Formula & Symmetry & Functional & Remark & Result & observed \\
\hline
FeOCl & Pmmn & revPBE & it relaxed far from the starting structure & spin moment of iron 3.50 μ_B & - \\
trigonal rubidium iron molybdate (RbFeMo2O8) & P-3m1 & r2SCANh & - & spin moment of iron 4.04 μ_B & RbFeMo2O8 (P-3): ordered moment = 3.9 μB (for Fe) \\
trigonal ferrous bromide (FeBr2) & P-3m1 & HSEsol & - & spin moment of iron 3.61 μ_B & ordered moment = 4.4 μB (CdI2-type, for Fe) \\
cubic Fe2SnV & Fm-3m & vdW-DF-cx & - & spin moment of iron 1.30 μ_B; spin moment of vanadium 0.00 μ_B & - \\